First-principles data

Measurements on AgSbO3 (C2/c) find a = 8.457, b = 9.875, c = 8.929 Å (298 K, powder X-ray diffraction, on the paper's own axes). PBE predicts that AgSbO₃ (C2/c, monoclinic) has a density of 5.260 g/cm³, a mean distance to the nearest neighbour of 1.976 Å, a lattice constant a of 11.70 Å, a lattice constant b of 10.76 Å, a lattice constant c of 5.926 Å and a β of the conventional cell of 110.0 °.
PBEsol gives RbLaSn₂S₆ (P4/mmm, tetragonal) a density of 4.425 g/cm³, a mean distance to the nearest neighbour of 2.685 Å, a lattice constant a of 4.908 Å, a lattice constant c of 10.19 Å and a mean distance from the Sn site to its 6 nearest neighbours of 2.550 Å.
PBE gives In₄BSb₅ (R3m, rhombohedral) a density of 5.452 g/cm³, a mean distance to the nearest neighbour of 2.699 Å, a lattice constant a of 4.516 Å, a lattice constant c of 55.81 Å and a mean distance from the B site to its 4 nearest neighbours of 2.584 Å.
PBEsol predicts that Y₂AlCoO₆ (P6̄m2, hexagonal) (remark: not the ground state) has a density of 5.093 g/cm³, a mean distance to the nearest neighbour of 1.937 Å, a lattice constant a of 3.456 Å, a lattice constant c of 11.34 Å and a mean distance from the Al site to its 5 nearest neighbours of 1.919 Å.
PBEsol predicts that Sb₅Ga₂N₇ (R3m, rhombohedral) has a density of 5.721 g/cm³, a mean distance to the nearest neighbour of 2.071 Å, a lattice constant a of 3.231 Å, a lattice constant c of 81.50 Å and a mean distance from the Sb site to its 4 nearest neighbours of 2.418 Å.
PBEsol predicts that AgNbS₃ (R3̄, rhombohedral) (R3 ordering, 38% unlike pairs) has a density of 5.040 g/cm³, a mean distance to the nearest neighbour of 2.386 Å, a lattice constant a of 6.179 Å and a lattice constant c of 35.50 Å.
r2SCAN predicts that Rb2CuInF6 (Fm-3m) has a density of 4.861 g/cm³, a mean distance to the nearest neighbour of 2.298 Å, a lattice constant a of 8.586 Å and a mean distance from the Cu site to its 6 nearest neighbours of 2.190 Å.
PBEsol predicts that Ba3ZrSn2O9 (P-3m1) has a density of 6.842 g/cm³, a mean distance to the nearest neighbour of 2.241 Å, a lattice constant a of 5.871 Å, a lattice constant c of 7.192 Å and a mean distance from the Sn site to its 6 nearest neighbours of 2.072 Å.
rVV10 gives PtSiCSn (P3m1, trigonal) a density of 8.779 g/cm³, a mean distance to the nearest neighbour of 2.189 Å, a lattice constant a of 3.296 Å, a lattice constant c of 21.35 Å and a mean distance from the Pt site to its first shell of neighbours of 2.820 Å.
PBE predicts that tetragonal perovskite RbTaO₃ has a density of 7.540 g/cm³, a mean distance to the nearest neighbour of 2.131 Å, a lattice constant a of 4.041 Å, a lattice constant c of 4.240 Å and a shortest distance from Ta to another atom of 1.869 Å.
PBE predicts that Ir₂PtNiAl₄ (Pm, monoclinic) has a density of 11.07 g/cm³, a mean distance to the nearest neighbour of 2.516 Å, a lattice constant a of 5.239 Å, a lattice constant b of 4.041 Å, a lattice constant c of 5.566 Å and a β of the conventional cell of 108.3 °.
PBEsol gives BaSrTa₂O₆ (Fm3̄m, cubic) a density of 8.544 g/cm³, a mean distance to the nearest neighbour of 2.192 Å, a lattice constant a of 8.097 Å and a mean distance from the Ta site to its 6 nearest neighbours of 2.024 Å.